Computed values

According to SevenNet-0+D3(BJ) (machine-learned potential), orthorhombic C13H6F4O4S [P212121] has a volume of 10.9 Å³/atom. Experimentally, C13H6F4O4S (P212121) has a volume of 10.89 Å³/atom (120 K, diffraction).

At the DFT (PBEsol) level, orthorhombic Hf4TiAl3 [Fmmm] ((001) biaxial strain, ε = +4.5%) shows a volume of 19.5 Å³/atom.

At the rigid-ion Morse (force field) level, monoclinic BaSnO3 [P21/m] shows a volume of 21.5 Å³/atom. Experimentally, BaSnO3 (Pm-3m) has a volume of 13.87 Å³/atom (diffraction).

At the DFT-LDA level, cubic Cs2SiH6 [Fm-3m] (under uniaxial strain of +2% in the [001] direction) shows a volume of 15.4 Å³/atom.

At the DFT (PBEsol) level, tetragonal Sc5In4Tl [P4/mmm] shows a volume of 21.7 Å³/atom.

At the r2SCAN meta-GGA level, hexagonal Mg7Li [P-6m2] shows a volume of 22.0 Å³/atom.

At the r2SCAN meta-GGA level, hexagonal TlCuO2 [P63/mmc] shows a volume of 15.3 Å³/atom.

At the MACE-MPA-0 (machine-learned potential) level, rhombohedral CuScSeTe [R3m] (under uniaxial strain of -1.5% in the [11-20] direction) shows a volume of 27.3 Å³/atom.